Calculated properties

Experimentally, HfS2 (P-3m1) has a band gap of 1.99 eV (1T, CdI2-type, 300 K, optical absorption). CdI2-type hafnium disulfide was studied in hybrid DFT (HSE06), where its theoretical minimum vertical gap between the valence and conduction bands equals 2.78 eV, its theoretical Eg (with SOC) equals 1.84 eV and its theoretical lowest direct bandgap including spin-orbit interaction equals 2.77 eV.
Within DFT (r2SCAN), Rb2Ni2PtS4 (rubidium nickel platinum sulfide) (space group #69) is found to have a NN Ni–S separation of 2.22 Å, a NN Pt–S separation of 2.34 Å and a NN Rb–S separation of 3.50 Å.